First-principles data

When AlNbO4 (space group P-4m2) (with the lattice vectors of ScNbO4) is calculated with HSE06, the calculated direct gap E_g,dir is 3.114 eV. Experimentally, Co (cubic close-packed (fcc), nanocrystalline, Fm-3m) has an ordered moment of 1.8 μB (film, 21.6 nm, for Co, 300 K, SQUID magnetometry). When face-centered cubic Co (+0.5% equibiaxial strain in (110)) is calculated with PBE, the DOS near E_F (about ±0.2 eV) is 1.200 states/eV per atom, the average Fermi velocity is 3.656 10⁵ m/s, the spin polarization near the Fermi level is -74.45 %, the maximum spin magnetic moment on a single atom is 1.646 Bohr magnetons, the strain energy per atom is 0.691 meV atom⁻¹ and the average in-plane stress (σ_xx + σ_yy)/2 (tensile > 0) is 2.115 GPa.